| crystal | space group | theory | volume [Å³/atom] | measured |
|---|---|---|---|---|
| HfLi2N2 | #186 | r²SCAN | 10.2 | - |
| LiGdCl4 | I41/a | r²SCAN | 23.0 | volume 22.91 Å³/atom (diffraction) |
| VLi3Te2O9 | #2 | r2SCAN+U | 12.5 | - |
| AlNi2SrO6 | #2 | r²SCAN | 12.1 | - |